Benchmark for Hg2CdO2(SO4) (P-1)

Volume. Calculations give 14.77 Å³/atom with r2SCAN, 14.4 Å³/atom with r2SCAN+rVV10 and 15.72 Å³/atom with PBE. Measurements give 14.59 Å³/atom (diffraction).